DFT results

oP10-iron tetraboride / DFT-r2SCAN / formation enthalpy: -0.09 eV atom⁻¹
cubic Ba2La2Bi3(211) (I213, No. 199) / RPBE / RPBE-calculated nitrogen adsorption energy ΔE_N*: -2.04 eV
RbSiF5 (P-3m1) / r2SCAN+rVV10 / magnetic moment: 0.00 μB per atom
hexagonal AlTaN2 (P63/mmc, No. 194), neutral nitrogen vacancy / DFT-r2SCAN / M_tot(with vacancy) − M_tot(pristine): 1 Bohr magnetons
alpha-lithium aluminium oxide (R-3m, No. 166) / DFT-r2SCAN / crystallographic density Dx: 3.43 g/cm³ / formation energy ΔEcp relative to the most competing phases: -86 meV atom⁻¹ / E_coh per atom: 5.68 eV atom⁻¹; vs expt.: density = 3.4 g/cm³ (α, theoretical density)
La3AsS2 (I4/mmm) / DFT-r2SCAN / crystallographic density Dx: 5.70 g/cm³ / formation energy ΔEcp relative to the most competing phases: 12 meV atom⁻¹ / E_coh per atom: 5.67 eV atom⁻¹ / DOS at the Fermi level: 0.44 per eV per atom
tetragonal BaMn3Co8Sn3Sb2 (P4/mmm, No. 123) / DFT-r2SCAN / bulk modulus K: 94 GPa
orthorhombic LiY2CuSe4 (Pmc21, No. 26) / DFT-r2SCAN / crystallographic density Dx: 4.86 g/cm³ / formation energy ΔEcp relative to the most competing phases: 33 meV atom⁻¹ / E_coh per atom: 4.64 eV atom⁻¹
PdSiTe2 (I-42d) / DFT-r2SCAN / volume per atom: 27.5 A^3/atom
hexagonal Pr4Th6H6Se15 (P63/m, No. 176) / DFT-HSE06 (remark: 4f levels left out) / theoretical minimum vertical gap between the valence and conduction bands: 1.64 eV
FePd6Cu (Fm-3m) / DFT-r2SCAN / formation enthalpy: -0.09 eV atom⁻¹
GdNiO3 (Pnma), (010) surface / DFT-r2SCAN / surface formation energy: 1.47 J/m2
α-bismuth orthotantalate / DFT-HSE06 / magnetic moment: 0.00 μB per atom
monoclinic MoB2O6 (P21, No. 4) / r2SCAN+rVV10 / magnetic moment: 0.00 μB per atom
hexagonal TaMo3N6(10-12) (P63/mcm, No. 193) / DFT-r2SCAN / surface formation energy: 2.03 J/m2
trigonal ScMo3(10-11) (P3m1, No. 156) / DFT-r2SCAN / surface formation energy: 2.53 J/m2
rhombohedral BeNiAl4O8(11-20) (R-3m, No. 166) / r2SCAN+U / surface formation energy: 1.75 J/m2
triclinic MgGe3O7 (P-1, No. 2) / DFT-r2SCAN / volume per atom: 9.5 A^3/atom
tetragonal Zn2BPN4 (I-4, No. 82) / DD-r2SCANH with spin-orbit coupling / theoretical band gap: 5.10 eV
tetragonal NbPt5Si2(211) (P4/mcc, No. 124) / r2SCAN+rVV10 (remark: perhaps lowered by a distortion) / surface formation energy: 1.88 J/m2
tetragonal Lu3Co34Ga33 (P4/m, No. 83) / DFT-r2SCAN / bulk modulus K: 165 GPa
monoclinic Cs2Na2PbSi11As10P2 (Pm, No. 6) / DFT-r2SCAN / formation enthalpy: -0.27 eV atom⁻¹
PtSbI (P-1), (001) surface / r2SCAN+rVV10 / surface formation energy: 0.26 J/m2
CsTlCaSi4O10 (P-1) / DFT-PBEsol / magnetic moment: 0.00 μB per atom
orthorhombic SrBi2O4 (Pnma, No. 62) / a learned potential, on slabs that it relaxed and DFT didn't / average surface energy of the equilibrium crystal shape from slabs relaxed with a machine-learned potential rather than DFT: 0.58 J/m2 / area fraction of the dominant facet family in the Wulff shape (MLIP-relaxed slabs, no DFT relaxation): 32 % / flatness of the Wulff construction from slabs optimized with a machine-learned interatomic potential and not with DFT: 1.02 / Wulff shape elongation (MLIP-relaxed slabs, no DFT relaxation): 1.07 / sphericity Ψ of the Wulff construction from slabs optimized with a machine-learned interatomic potential and not with DFT: 0.92
rhombohedral Pd3Se2 (R32, No. 155) / DFT-r2SCAN / modulus of elasticity in shear: 33 GPa / elastic modulus: 89 GPa
Sc5HfN5 (C2/m) / r2SCAN+rVV10 / crystallographic density Dx: 5.74 g/cm³ / formation energy ΔEcp relative to the most competing phases: 28 meV atom⁻¹ / E_coh per atom: 6.74 eV atom⁻¹ / DOS at the Fermi level: 0.28 per eV per atom
hexagonal strontium titanium trioxide (SrTiO3) (P63/mmc, No. 194) / r2SCAN+U+rVV10 / volume per atom: 12.3 A^3/atom; vs expt.: SrTiO3 (Pm-3m): volume = 11.91 Å³/atom (diffraction)
V5TcNi2 (P-4m2) / DFT-r2SCAN / modulus of elasticity in shear: 108 GPa / elastic modulus: 279 GPa
monoclinic NaTeO3F (P21/c, No. 14) / r2SCAN+rVV10 / bulk modulus K: 43 GPa
monoclinic Cu3Al4O8 (P21/c, No. 14) / r2SCAN+U / volume per atom: 9.8 A^3/atom
orthorhombic Zn2SnSiN4 (Pmn21, No. 31) / DFT-HSE06 / theoretical minimum vertical gap between the valence and conduction bands: 2.59 eV / theoretical band gap in the presence of spin-orbit coupling: 2.59 eV / crystallographic density Dx: 5.90 g/cm³ / formation energy ΔEcp relative to the most competing phases: 34 meV atom⁻¹